How well do first-principles methods describe NaBaScSi2O7 (P21/m)?

Volume
- calculated, r²SCAN: 13.36 Å³/atom
- calculated, r2SCAN+rVV10: 13.21 Å³/atom
- measured: 13.35 Å³/atom (diffraction)